Relaxed structures from a DFT study of Ir on Ge's site in GeSe2 (I-42d)

They can include metastable forms and reference structures, such as a clean host or a free molecule. Learned potentials proposed many of the starting structures, and made any amorphous part.

A periodic cell (Ge15IrSe32, charge -1), relaxed in HSE06:
48
Lattice="-11.5864 0 0 0 -11.5864 0 -5.7932 -5.7932 9.6418" pbc="T T T"
Ge -5.78 -11.578 0.037
Ge -5.791 -5.794 0.047
Se -10.302 -10.253 0.998
Se -1.306 -1.329 0.995
Se -7.223 -7.251 1.242
Se -1.442 -7.208 1.208
Se -10.165 -4.382 1.213
Se -4.357 -4.349 1.244
Se -4.382 -10.138 1.285
Se -7.182 -1.444 1.268
Ge -11.589 -8.757 2.29
Ge -11.609 -2.827 2.282
Ge -5.822 -8.706 2.476
Ge -5.757 -2.883 2.469
Se -10.108 -13.034 3.495
Se -13.054 -10.139 3.537
Se -10.154 -7.33 3.548
Se -13.03 -4.255 3.559
Se -4.313 -13.068 3.699
Se -7.282 -10.11 3.694
Se -4.361 -7.282 3.667
Se -7.214 -4.303 3.659
Ge -14.426 -8.7 4.803
Ge -8.751 -2.885 4.779
Ge -14.456 -14.512 4.889
Ge -8.724 -8.659 4.868
Se -12.961 -7.233 5.911
Se -10.214 -4.358 5.888
Se -7.325 -13.059 6.032
Se -4.266 -10.126 6.04
Se -13.025 -13.049 6.078
Se -10.147 -10.122 6.069
Se -7.336 -7.155 6.069
Se -4.247 -4.425 6.112
Ge -8.71 -11.583 7.243
Ge -14.462 -11.591 7.257
Ge -14.389 -5.926 7.285
Ge -8.777 -5.655 7.253
Se -12.986 -15.973 8.427
Se -15.936 -13.022 8.422
Se -7.228 -10.159 8.405
Se -10.165 -7.186 8.424
Se -10.124 -13.006 8.491
Se -13.034 -10.163 8.489
Se -7.538 -15.813 8.62
Se -15.623 -7.333 8.672
Ir -5.804 -5.787 9.214
Ge -5.797 -11.59 9.626

A periodic cell (Ge15IrSe32, charge +1, net moment 2 μB), relaxed in HSE06:
48
Lattice="-11.5864 0 0 0 -11.5864 0 -5.7932 -5.7932 9.6418" pbc="T T T"
Ge -5.797 -11.581 0.021
Ge -5.801 -5.797 0.001
Se -10.24 -10.213 1.138
Se -1.358 -1.371 1.129
Se -4.358 -10.17 1.244
Se -7.218 -7.262 1.197
Se -1.44 -7.246 1.175
Se -10.149 -4.342 1.178
Se -4.381 -4.343 1.201
Se -7.233 -1.427 1.223
Ge -11.603 -8.658 2.409
Ge -5.785 -8.686 2.413
Ge -11.578 -2.921 2.393
Ge -5.799 -2.891 2.406
Se -10.149 -13.053 3.589
Se -4.303 -13.071 3.587
Se -12.991 -10.121 3.633
Se -7.25 -10.091 3.629
Se -10.113 -7.26 3.582
Se -4.323 -7.277 3.612
Se -13.054 -4.327 3.58
Se -7.232 -4.303 3.635
Ge -8.714 -14.477 4.816
Ge -14.465 -8.701 4.823
Ge -8.681 -8.661 4.842
Ge -2.908 -2.924 4.831
Se -13.063 -13.064 6.029
Se -10.108 -10.129 6.021
Se -4.318 -10.13 6.029
Se -13.009 -7.255 5.997
Se -7.281 -7.174 6.048
Se -4.317 -4.4 6.038
Se -10.186 -4.336 5.971
Se -7.278 -13.084 6.065
Ge -14.485 -11.603 7.22
Ge -8.687 -11.572 7.231
Ge -14.418 -5.817 7.222
Ge -8.767 -5.746 7.215
Se -15.947 -13.02 8.423
Se -10.124 -12.993 8.442
Se -13.042 -10.183 8.428
Se -7.215 -10.149 8.419
Se -13.036 -15.947 8.459
Se -10.124 -7.205 8.469
Se -7.374 -15.894 8.559
Se -15.791 -7.244 8.577
Ir -5.801 -5.781 9.5
Ge -5.79 -11.586 9.627

A periodic cell (Ge15IrSe32, charge +1), relaxed in HSE06 with forces of up to 0.11 eV/Å left:
48
Lattice="-11.5864 0 0 0 -11.5864 0 -5.7932 -5.7932 9.6418" pbc="T T T"
Ge -5.796 -11.583 0.006
Ge -5.798 -5.796 0.005
Se -10.195 -10.127 1.121
Se -1.405 -1.453 1.132
Se -4.363 -10.161 1.221
Se -7.215 -7.257 1.208
Se -1.428 -7.253 1.179
Se -10.165 -4.335 1.177
Se -4.381 -4.34 1.208
Se -7.23 -1.436 1.199
Ge -11.602 -8.66 2.433
Ge -5.779 -8.687 2.415
Ge -11.578 -2.923 2.422
Ge -5.809 -2.89 2.404
Se -10.146 -13.052 3.607
Se -4.316 -13.056 3.574
Se -13.005 -10.127 3.631
Se -7.238 -10.105 3.619
Se -10.119 -7.255 3.595
Se -4.322 -7.269 3.617
Se -13.058 -4.331 3.592
Se -7.241 -4.308 3.63
Ge -8.693 -14.468 4.826
Ge -14.472 -8.701 4.823
Ge -8.685 -8.685 4.822
Ge -2.908 -2.9 4.812
Se -13.066 -13.054 6.025
Se -10.112 -10.135 6.018
Se -4.32 -10.128 6.04
Se -13.027 -7.272 6.035
Se -7.274 -7.209 6.017
Se -4.323 -4.367 6.013
Se -10.15 -4.308 6.031
Se -7.262 -13.06 6.065
Ge -14.486 -11.601 7.231
Ge -8.69 -11.574 7.234
Ge -14.435 -5.782 7.197
Ge -8.738 -5.787 7.198
Se -15.946 -13.026 8.428
Se -10.132 -12.998 8.439
Se -13.035 -10.179 8.429
Se -7.233 -10.144 8.428
Se -7.257 -15.974 8.511
Se -13.045 -15.941 8.455
Se -15.908 -7.188 8.488
Se -10.11 -7.217 8.467
Ge -5.796 -11.585 9.621
Ir -5.794 -5.798 9.626

A periodic cell (Ge15IrSe32, net moment 3 μB), relaxed in HSE06:
48
Lattice="-11.5864 0 0 0 -11.5864 0 -5.7932 -5.7932 9.6418" pbc="T T T"
Ge -5.791 -5.803 0.017
Ir -11.575 -0.012 0.004
Ge -5.785 -11.592 0.061
Se -10.13 -10.038 1.033
Se -1.448 -1.547 1.046
Se -7.204 -7.268 1.218
Se -1.428 -7.23 1.186
Se -10.154 -4.372 1.183
Se -4.371 -4.353 1.222
Se -4.345 -10.175 1.28
Se -7.222 -1.441 1.266
Ge -11.538 -8.655 2.357
Ge -5.771 -8.689 2.445
Ge -11.639 -2.958 2.356
Ge -5.794 -2.911 2.441
Se -10.18 -13.096 3.545
Se -4.308 -13.107 3.646
Se -12.97 -10.104 3.573
Se -4.304 -7.269 3.629
Se -10.14 -7.235 3.636
Se -13.029 -4.376 3.646
Se -7.245 -4.327 3.647
Se -7.233 -10.076 3.679
Ge -14.416 -8.698 4.808
Ge -8.742 -2.904 4.806
Ge -8.691 -8.641 4.861
Ge -14.475 -2.964 4.864
Se -13.039 -13.075 6.035
Se -7.301 -13.061 6.012
Se -10.123 -10.127 6.023
Se -4.275 -10.139 6.001
Se -12.99 -7.256 6.019
Se -10.157 -4.352 6.019
Se -7.284 -7.197 6.098
Se -4.288 -4.415 6.103
Ge -14.465 -11.609 7.215
Ge -8.696 -11.579 7.218
Ge -14.412 -5.854 7.299
Ge -8.729 -5.743 7.298
Se -15.946 -13.024 8.394
Se -13.038 -10.186 8.449
Se -7.213 -10.16 8.389
Se -12.995 -15.958 8.471
Se -10.117 -13.002 8.454
Se -10.143 -7.217 8.48
Se -7.327 -15.932 8.616
Se -15.802 -7.247 8.627
Ge -5.791 -11.594 9.611

A periodic cell (Ge15IrSe32, net moment 1 μB), relaxed in HSE06 with forces of up to 0.10 eV/Å left:
48
Lattice="-11.5864 0 0 0 -11.5864 0 -5.7932 -5.7932 9.6418" pbc="T T T"
Ge -5.788 -5.804 0.01
Ge -5.783 -11.594 0.069
Se -10.215 -10.177 1.094
Se -1.362 -1.422 1.098
Se -7.203 -7.263 1.216
Se -1.421 -7.247 1.193
Se -10.16 -4.358 1.195
Se -4.372 -4.353 1.219
Se -4.348 -10.168 1.286
Se -7.221 -1.446 1.269
Ge -11.566 -8.697 2.384
Ge -5.779 -8.691 2.448
Ge -11.601 -2.905 2.381
Ge -5.789 -2.911 2.445
Se -10.13 -13.068 3.57
Se -13.008 -10.126 3.594
Se -10.116 -7.263 3.588
Se -4.32 -7.268 3.637
Se -13.038 -4.344 3.596
Se -4.317 -13.097 3.652
Se -7.234 -10.089 3.677
Se -7.23 -4.334 3.651
Ge -14.434 -8.696 4.816
Ge -8.719 -2.908 4.814
Ge -8.687 -8.651 4.858
Ge -14.474 -2.953 4.857
Se -13.045 -13.077 6.044
Se -7.292 -13.066 6.038
Se -10.116 -10.126 6.031
Se -4.281 -10.137 6.019
Se -12.988 -7.258 5.999
Se -10.173 -4.351 5.987
Se -7.289 -7.185 6.087
Se -4.283 -4.418 6.093
Ge -14.467 -11.608 7.228
Ge -8.695 -11.582 7.229
Ge -14.408 -5.868 7.282
Ge -8.746 -5.726 7.269
Se -15.939 -13.023 8.416
Se -13.034 -10.181 8.447
Se -7.224 -10.165 8.414
Se -12.994 -15.977 8.468
Se -10.121 -13.011 8.452
Se -10.138 -7.201 8.478
Se -7.398 -15.884 8.606
Se -15.741 -7.291 8.626
Ir -5.789 -5.799 9.473
Ge -5.789 -11.594 9.626

A periodic cell (Ge15IrSe32, charge +3), relaxed in DD-RSH-CAM with forces of up to 0.19 eV/Å left:
48
Lattice="-11.5864 0 0 0 -11.5864 0 -5.7932 -5.7932 9.6418" pbc="T T T"
Ge -11.583 -5.824 0.039
Ge -5.79 -5.797 0.019
Ir -11.56 -0.038 0.02
Se -4.361 -10.14 1.187
Se -1.435 -7.381 1.152
Se -7.22 -7.24 1.223
Se -10.148 -4.346 1.213
Se -4.361 -4.339 1.204
Se -7.237 -1.434 1.156
Se -1.381 -1.427 1.195
Se -10.192 -10.274 1.268
Ge -5.782 -8.675 2.404
Ge -5.791 -2.873 2.366
Ge -11.612 -8.683 2.529
Ge -11.546 -2.964 2.501
Se -4.313 -13.017 3.542
Se -7.222 -10.122 3.606
Se -10.109 -7.269 3.628
Se -4.282 -7.294 3.597
Se -13.103 -4.335 3.596
Se -7.219 -4.282 3.613
Se -10.168 -13.039 3.681
Se -12.965 -10.181 3.741
Ge -8.638 -14.452 4.842
Ge -2.941 -14.448 4.812
Ge -8.661 -8.714 4.835
Ge -14.492 -8.739 4.856
Se -4.369 -4.423 5.917
Se -7.237 -7.175 5.967
Se -13.09 -13.07 6.06
Se -7.209 -13.08 6.123
Se -10.079 -10.146 6.05
Se -4.35 -10.136 6.083
Se -13.038 -7.31 6.077
Se -10.118 -4.273 6.053
Ge -14.433 -5.756 7.135
Ge -8.731 -5.803 7.168
Ge -14.492 -11.594 7.272
Ge -8.663 -11.589 7.277
Se -13.013 -10.176 8.429
Se -16.003 -7.187 8.391
Se -7.106 -15.997 8.46
Se -13.1 -15.933 8.458
Se -15.926 -13.033 8.48
Se -10.117 -13.008 8.462
Se -7.203 -10.161 8.487
Se -10.077 -7.203 8.481
Ge -11.593 -17.356 9.629

A periodic cell (Ge15IrSe32, charge +3, net moment 2 μB), relaxed in DD-RSH-CAM:
48
Lattice="-11.5864 0 0 0 -11.5864 0 -5.7932 -5.7932 9.6418" pbc="T T T"
Ge -11.582 -5.794 0.041
Ge -5.778 -5.82 0.032
Ir -11.569 -0.023 0.009
Se -7.24 -1.485 1.138
Se -10.203 -10.209 1.203
Se -4.375 -10.183 1.199
Se -7.224 -7.252 1.231
Se -1.437 -7.31 1.187
Se -4.373 -4.354 1.23
Se -10.126 -4.331 1.208
Se -1.37 -1.43 1.182
Ge -5.793 -8.708 2.402
Ge -5.801 -2.885 2.4
Ge -11.612 -8.66 2.504
Ge -11.532 -2.937 2.486
Se -4.309 -13.016 3.534
Se -7.235 -10.131 3.631
Se -10.105 -7.256 3.623
Se -4.279 -7.306 3.57
Se -13.057 -4.332 3.602
Se -7.241 -4.297 3.628
Se -10.144 -13.028 3.672
Se -12.963 -10.163 3.709
Ge -2.934 -14.461 4.789
Ge -14.474 -8.735 4.847
Ge -8.67 -8.697 4.842
Ge -8.653 -14.451 4.856
Se -4.341 -4.417 5.918
Se -13.09 -13.067 6.04
Se -10.098 -10.163 6.049
Se -7.235 -7.212 6
Se -7.23 -13.062 6.121
Se -4.347 -10.111 6.091
Se -13.028 -7.301 6.064
Se -10.116 -4.293 6.059
Ge -14.429 -5.757 7.146
Ge -8.718 -5.809 7.18
Ge -14.501 -11.602 7.25
Ge -8.671 -11.591 7.301
Se -12.983 -10.188 8.402
Se -15.976 -7.172 8.423
Se -7.181 -15.999 8.504
Se -13.079 -15.937 8.453
Se -15.931 -13.02 8.49
Se -10.131 -13.031 8.457
Se -7.213 -10.145 8.485
Se -10.076 -7.223 8.474
Ge -11.609 -5.8 9.621

A periodic cell (Ge15IrSe32, charge +2, net moment 1 μB), relaxed in DD-RSH-CAM:
48
Lattice="-11.5864 0 0 0 -11.5864 0 -5.7932 -5.7932 9.6418" pbc="T T T"
Ge -5.796 -11.589 0.016
Ge -11.57 -5.801 0.012
Ge -5.789 -5.801 0.012
Ir -11.578 -0.029 0.012
Se -10.211 -10.218 1.207
Se -4.351 -10.167 1.212
Se -7.206 -7.261 1.211
Se -1.428 -7.298 1.164
Se -10.133 -4.321 1.177
Se -4.373 -4.349 1.218
Se -7.233 -1.443 1.199
Se -1.379 -1.428 1.194
Ge -5.772 -8.694 2.406
Ge -5.795 -2.889 2.399
Ge -11.619 -8.648 2.484
Ge -11.541 -2.963 2.472
Se -4.298 -13.042 3.556
Se -7.23 -10.121 3.606
Se -10.096 -7.263 3.6
Se -4.313 -7.289 3.617
Se -13.071 -4.346 3.591
Se -7.225 -4.301 3.638
Se -10.151 -13.065 3.661
Se -12.98 -10.133 3.692
Ge -2.908 -14.474 4.808
Ge -8.666 -8.706 4.825
Ge -8.66 -14.472 4.854
Ge -14.49 -8.717 4.85
Se -13.062 -13.066 6.035
Se -10.089 -10.144 6.031
Se -7.254 -7.204 5.997
Se -4.332 -4.379 5.979
Se -7.233 -13.08 6.108
Se -4.332 -10.142 6.069
Se -13.038 -7.296 6.074
Se -10.126 -4.302 6.068
Ge -14.475 -11.611 7.245
Ge -14.428 -5.758 7.172
Ge -8.742 -5.828 7.191
Ge -8.67 -11.578 7.256
Se -13.029 -10.188 8.436
Se -15.977 -7.175 8.432
Se -7.195 -16.011 8.507
Se -13.075 -15.949 8.488
Se -15.932 -13.027 8.457
Se -10.114 -12.999 8.452
Se -7.204 -10.156 8.456
Se -10.097 -7.227 8.495

A periodic cell (Ge15IrSe32, charge -3), relaxed in DD-RSH-CAM:
48
Lattice="-11.5864 0 0 0 -11.5864 0 -5.7932 -5.7932 9.6418" pbc="T T T"
Ge -5.786 -5.694 0.074
Se -10.268 -10.213 0.848
Se -4.393 -10.012 1.074
Se -1.246 -1.258 1.1
Se -7.254 -7.181 1.199
Se -1.428 -7.236 1.152
Se -10.197 -4.448 1.305
Se -4.314 -4.332 1.307
Se -7.088 -1.418 1.264
Ge -11.62 -8.868 2.186
Ge -11.653 -2.808 2.341
Ge -5.874 -8.712 2.362
Ge -5.604 -2.733 2.528
Se -13.129 -10.198 3.439
Se -10.014 -13.038 3.455
Se -10.23 -7.427 3.493
Se -4.376 -7.319 3.536
Se -4.138 -12.939 3.639
Se -7.305 -10.12 3.611
Se -7.075 -4.202 3.684
Se -12.98 -4.123 3.708
Ge -2.862 -8.716 4.708
Ge -8.696 -14.452 4.773
Ge -8.728 -8.669 4.819
Ge -14.547 -14.502 5.201
Se -13.086 -7.144 5.778
Se -10.161 -4.389 5.819
Se -12.95 -12.745 5.953
Se -10.127 -10.138 6.039
Se -7.292 -7.162 5.971
Se -7.307 -13.037 6.069
Se -4.264 -10.036 6.056
Se -4.874 -4.928 6.963
Ge -14.383 -11.474 7.237
Ge -8.75 -5.699 7.199
Ge -8.681 -11.545 7.263
Ge -14.553 -6.178 7.399
Se -13.082 -16.108 8.317
Se -15.868 -12.965 8.344
Se -10.215 -7.222 8.285
Se -7.186 -10.138 8.427
Se -10.12 -12.924 8.521
Se -13.058 -10.04 8.588
Se -7.595 -15.945 8.661
Se -15.532 -7.572 8.959
Ir -5.682 -5.885 9.068
Ge -17.338 -11.605 9.622
Ge -11.556 -5.784 9.574

A periodic cell (Ge15IrSe32, charge -4, net moment 1 μB), relaxed in DD-RSH-CAM:
48
Lattice="-11.5864 0 0 0 -11.5864 0 -5.7932 -5.7932 9.6418" pbc="T T T"
Ge -5.801 -5.772 0.076
Se -10.324 -10.344 0.87
Se -1.348 -1.304 0.941
Se -1.399 -7.244 1.143
Se -4.415 -10.062 1.189
Se -7.268 -7.218 1.244
Se -10.213 -4.391 1.155
Se -7.094 -1.459 1.246
Se -4.321 -4.368 1.263
Ge -11.538 -8.867 2.165
Ge -11.678 -2.768 2.192
Ge -5.925 -8.768 2.454
Ge -5.625 -2.802 2.505
Se -10.033 -13.039 3.35
Se -13.12 -10.143 3.424
Se -10.205 -7.488 3.52
Se -4.417 -7.319 3.568
Se -7.131 -4.251 3.626
Se -12.943 -4.123 3.595
Se -4.183 -13.023 3.68
Se -7.338 -10.129 3.69
Ge -2.833 -8.666 4.707
Ge -8.768 -2.908 4.689
Ge -8.65 -8.574 5.078
Ge -14.471 -14.562 5.152
Se -10.141 -4.525 5.712
Se -13.056 -7.064 5.751
Se -12.927 -12.775 5.924
Se -10.202 -10.284 5.926
Se -7.39 -13.11 6.02
Se -4.229 -10.06 6.005
Se -6.855 -6.877 6.732
Se -4.753 -4.708 6.895
Ge -8.786 -11.612 7.203
Ge -14.377 -11.507 7.202
Ge -8.698 -5.546 7.304
Ge -14.502 -6.056 7.377
Se -12.997 -16.046 8.349
Se -15.888 -12.976 8.303
Se -7.254 -10.195 8.334
Se -10.153 -7.16 8.303
Se -10.126 -13.013 8.558
Se -13.051 -10.1 8.574
Se -7.641 -15.743 8.769
Se -15.549 -7.501 8.812
Ir -5.839 -5.868 8.847
Ge -5.79 -11.608 9.559
Ge -11.543 -5.793 9.611

A periodic cell (Ge15IrSe32, charge -5), relaxed in DD-RSH-CAM:
48
Lattice="-11.5864 0 0 0 -11.5864 0 -5.7932 -5.7932 9.6418" pbc="T T T"
Ge -5.784 -0.115 0.004
Ge -11.55 -5.745 0.164
Ir -11.662 -11.729 0.583
Se -1.787 -1.843 0.759
Se -7.095 -7.23 0.927
Se -10.179 -9.767 0.953
Se -4.27 -4.449 0.984
Se -4.37 -10.235 1.213
Se -7.098 -1.554 1.34
Se -1.378 -7.083 1.499
Se -10.322 -4.233 1.479
Ge -5.856 -8.664 2.227
Ge -5.588 -3.132 2.352
Ge -12.007 -2.786 2.369
Ge -11.478 -8.638 2.476
Se -10.761 -12.45 2.756
Se -4.368 -7.274 3.441
Se -7.238 -10.117 3.52
Se -4.227 -13.171 3.596
Se -12.986 -10.078 3.664
Se -6.951 -4.454 3.676
Se -10.151 -7.331 3.93
Se -12.929 -4.207 4.042
Ge -8.636 -2.809 4.469
Ge -2.979 -8.664 4.742
Ge -8.64 -8.838 4.932
Ge -14.483 -14.395 5.097
Se -6.98 -13.13 5.838
Se -4.448 -10.177 5.777
Se -9.846 -4.436 5.931
Se -13.274 -7.133 5.992
Se -9.935 -10.454 6.097
Se -7.215 -7.454 6.185
Se -13.12 -12.83 6.288
Se -4.386 -4.18 6.345
Ge -8.377 -11.935 7.231
Ge -8.591 -5.816 7.278
Ge -14.621 -11.259 7.357
Ge -14.657 -5.829 7.437
Se -10.224 -7.273 8.31
Se -7.127 -10.276 8.39
Se -7.024 -16.217 8.5
Se -13.018 -16.038 8.478
Se -15.895 -12.882 8.534
Se -9.56 -13.338 8.603
Se -13.574 -9.73 8.654
Se -15.948 -7.17 8.854
Ge -11.464 -11.607 9.012

A periodic cell (Ge15IrSe32, charge -2, net moment 1 μB), relaxed in DD-RSH-CAM:
48
Lattice="-11.5864 0 0 0 -11.5864 0 -5.7932 -5.7932 9.6418" pbc="T T T"
Ge -5.797 -5.719 0.057
Se -10.247 -10.181 0.957
Se -1.221 -1.237 0.974
Se -4.377 -10.021 1.144
Se -1.467 -7.254 1.144
Se -7.26 -7.199 1.191
Se -10.224 -4.447 1.293
Se -4.338 -4.337 1.282
Se -7.116 -1.402 1.274
Ge -11.641 -8.809 2.243
Ge -11.664 -2.79 2.296
Ge -5.866 -8.686 2.388
Ge -5.665 -2.782 2.508
Se -10.049 -13.045 3.457
Se -13.114 -10.196 3.474
Se -10.218 -7.371 3.507
Se -7.304 -10.1 3.62
Se -4.367 -7.3 3.576
Se -13.022 -4.128 3.643
Se -4.202 -12.995 3.653
Se -7.12 -4.232 3.691
Ge -2.864 -8.72 4.733
Ge -8.723 -14.458 4.782
Ge -8.753 -8.67 4.817
Ge -14.607 -14.565 5.135
Se -13.02 -7.171 5.771
Se -10.184 -4.371 5.866
Se -7.32 -13.014 6.03
Se -13.028 -12.875 5.977
Se -10.162 -10.123 6.037
Se -7.325 -7.176 5.977
Se -4.286 -10.034 6.067
Se -4.787 -4.964 6.916
Ge -14.425 -11.515 7.226
Ge -8.708 -11.545 7.234
Ge -8.744 -5.69 7.215
Ge -14.427 -6.186 7.397
Se -13.043 -16.084 8.346
Se -10.187 -7.203 8.344
Se -15.916 -12.962 8.366
Se -7.223 -10.139 8.417
Se -10.14 -12.936 8.485
Se -13.061 -10.087 8.536
Se -7.545 -15.905 8.629
Se -15.511 -7.541 8.93
Ir -5.573 -5.783 9.074
Ge -11.536 -17.361 9.627
Ge -5.804 -11.598 9.624

A periodic cell (Ge15IrSe32, charge -1, net moment 2 μB), relaxed in DD-RSH-CAM with forces of up to 0.12 eV/Å left:
48
Lattice="-11.5864 0 0 0 -11.5864 0 -5.7932 -5.7932 9.6418" pbc="T T T"
Ge -0.047 -5.794 0.01
Ge -5.791 -5.747 0.008
Ge -5.712 -11.587 0.052
Se -10.19 -10.099 0.9
Se -1.213 -1.186 0.999
Se -1.47 -7.304 1.142
Se -4.319 -10.103 1.245
Se -7.217 -7.236 1.166
Se -4.37 -4.325 1.241
Se -10.264 -4.408 1.314
Se -7.167 -1.397 1.281
Ge -11.617 -8.828 2.26
Ge -11.681 -2.752 2.328
Ge -5.788 -8.653 2.403
Ge -5.768 -2.865 2.48
Se -10.08 -13.032 3.512
Se -13.088 -10.187 3.523
Se -10.18 -7.376 3.479
Se -7.22 -10.082 3.62
Se -4.32 -7.248 3.603
Se -13.058 -4.173 3.617
Se -4.331 -13.057 3.689
Se -7.204 -4.303 3.673
Ge -8.732 -14.466 4.795
Ge -14.422 -8.688 4.76
Ge -8.717 -8.678 4.791
Ge -3.049 -14.587 5.033
Se -12.954 -7.186 5.819
Se -10.204 -4.347 5.92
Se -13.119 -13.006 6.038
Se -7.307 -13.002 5.994
Se -10.128 -10.117 6.013
Se -7.34 -7.166 5.982
Se -4.288 -10.021 6.054
Se -4.626 -4.801 6.855
Ge -8.703 -11.557 7.217
Ge -14.48 -11.523 7.234
Ge -8.78 -5.726 7.216
Ge -14.339 -6.101 7.394
Se -12.974 -16.057 8.433
Se -7.406 -15.872 8.44
Se -10.153 -12.966 8.432
Se -15.929 -12.947 8.427
Se -7.259 -10.14 8.438
Se -10.135 -7.228 8.434
Se -13.028 -10.113 8.455
Se -15.562 -7.484 8.846
Ir -5.569 -5.754 9.072

A periodic cell (Ge15IrSe32, charge -1), relaxed in DD-RSH-CAM with forces of up to 0.17 eV/Å left:
48
Lattice="-11.5864 0 0 0 -11.5864 0 -5.7932 -5.7932 9.6418" pbc="T T T"
Ge -5.778 -11.591 0.04
Ge -5.788 -5.792 0.077
Se -10.31 -10.262 0.971
Se -1.306 -1.309 0.974
Se -1.435 -7.21 1.202
Se -10.185 -4.363 1.211
Se -4.379 -10.16 1.291
Se -7.211 -7.267 1.254
Se -4.362 -4.355 1.288
Se -7.182 -1.449 1.277
Ge -11.592 -8.777 2.266
Ge -11.611 -2.789 2.27
Ge -5.809 -8.724 2.484
Ge -5.763 -2.876 2.493
Se -10.102 -13.024 3.503
Se -13.047 -10.148 3.531
Se -10.141 -7.356 3.51
Se -13.026 -4.224 3.534
Se -4.326 -13.059 3.726
Se -7.259 -10.128 3.709
Se -4.35 -7.296 3.665
Se -7.223 -4.291 3.68
Ge -14.404 -8.7 4.798
Ge -8.771 -2.886 4.797
Ge -14.451 -14.505 4.886
Ge -8.723 -8.677 4.85
Se -12.943 -7.234 5.906
Se -10.252 -4.36 5.881
Se -7.349 -13.056 6.045
Se -4.244 -10.12 6.039
Se -7.36 -7.145 6.046
Se -13.028 -13.059 6.108
Se -10.159 -10.116 6.061
Se -4.224 -4.434 6.102
Ge -8.723 -11.567 7.247
Ge -8.802 -5.655 7.236
Ge -14.455 -11.581 7.273
Ge -14.364 -5.922 7.284
Se -12.97 -15.972 8.436
Se -15.942 -13.007 8.422
Se -7.237 -10.149 8.404
Se -10.172 -7.193 8.413
Se -10.129 -12.988 8.499
Se -13.032 -10.167 8.518
Se -7.551 -15.832 8.604
Se -15.597 -7.337 8.655
Ir -5.8 -5.801 9.186
Ge -5.805 -11.577 9.623

A periodic cell (Ge15IrSe32, charge +1, net moment 2 μB), relaxed in DD-RSH-CAM:
48
Lattice="-11.5864 0 0 0 -11.5864 0 -5.7932 -5.7932 9.6418" pbc="T T T"
Ge -5.798 -11.58 0.03
Se -10.245 -10.224 1.13
Se -1.351 -1.362 1.117
Se -4.36 -10.168 1.249
Se -7.204 -7.259 1.204
Se -1.437 -7.249 1.173
Se -10.152 -4.338 1.176
Se -4.392 -4.343 1.208
Se -7.23 -1.429 1.231
Ge -11.606 -8.669 2.402
Ge -5.78 -8.685 2.425
Ge -11.574 -2.909 2.388
Ge -5.805 -2.895 2.419
Se -4.325 -13.065 3.604
Se -10.148 -13.049 3.589
Se -12.996 -10.12 3.629
Se -7.233 -10.095 3.642
Se -10.105 -7.271 3.559
Se -4.319 -7.269 3.617
Se -13.064 -4.314 3.555
Se -7.244 -4.313 3.636
Ge -14.466 -8.697 4.822
Ge -8.682 -8.668 4.834
Ge -8.715 -2.892 4.814
Ge -2.909 -2.916 4.822
Se -13.065 -13.067 6.029
Se -10.108 -10.126 6.02
Se -4.31 -10.135 6.03
Se -13.004 -7.262 5.999
Se -7.296 -7.173 6.047
Se -4.298 -4.407 6.036
Se -10.185 -4.334 5.973
Se -7.289 -13.078 6.065
Ge -14.479 -11.602 7.225
Ge -8.695 -11.573 7.235
Ge -14.4 -5.814 7.226
Ge -8.779 -5.752 7.22
Se -15.943 -13.016 8.426
Se -10.128 -12.999 8.44
Se -13.038 -10.177 8.426
Se -7.219 -10.153 8.418
Se -13.027 -15.942 8.463
Se -10.134 -7.209 8.475
Se -7.39 -15.902 8.565
Se -15.772 -7.238 8.581
Ir -5.799 -5.783 9.483
Ge -11.593 -11.59 9.637
Ge -5.791 -11.585 9.626

A periodic cell (Ge15IrSe32, charge +1), relaxed in DD-RSH-CAM:
48
Lattice="-11.5864 0 0 0 -11.5864 0 -5.7932 -5.7932 9.6418" pbc="T T T"
Ge -5.797 -11.582 0.022
Ge -5.798 -5.796 0.012
Se -10.212 -10.141 1.126
Se -1.385 -1.438 1.134
Se -4.359 -10.164 1.231
Se -7.213 -7.26 1.21
Se -1.435 -7.251 1.176
Se -10.159 -4.337 1.175
Se -4.378 -4.339 1.209
Se -7.233 -1.435 1.208
Ge -11.605 -8.658 2.422
Ge -5.774 -8.685 2.417
Ge -11.578 -2.926 2.412
Ge -5.812 -2.895 2.404
Se -10.151 -13.058 3.599
Se -4.329 -13.058 3.579
Se -13.002 -10.119 3.625
Se -7.227 -10.102 3.624
Se -10.119 -7.262 3.587
Se -4.321 -7.269 3.621
Se -13.061 -4.325 3.585
Se -7.244 -4.304 3.635
Ge -8.7 -14.469 4.826
Ge -14.47 -8.699 4.824
Ge -8.688 -8.692 4.817
Ge -2.908 -2.893 4.807
Se -13.064 -13.056 6.026
Se -10.114 -10.133 6.021
Se -4.314 -10.125 6.041
Se -13.031 -7.274 6.046
Se -7.281 -7.219 6.01
Se -4.315 -4.362 6.006
Se -10.145 -4.306 6.045
Se -7.269 -13.066 6.066
Ge -14.484 -11.602 7.228
Ge -8.692 -11.575 7.232
Ge -14.438 -5.776 7.197
Ge -8.732 -5.794 7.199
Se -15.945 -13.018 8.431
Se -10.134 -12.991 8.441
Se -13.033 -10.187 8.428
Se -7.235 -10.151 8.428
Se -7.249 -15.977 8.499
Se -13.042 -15.949 8.458
Se -15.911 -7.184 8.481
Se -10.112 -7.205 8.474
Ge -5.797 -11.584 9.626
Ir -5.792 -5.795 9.608
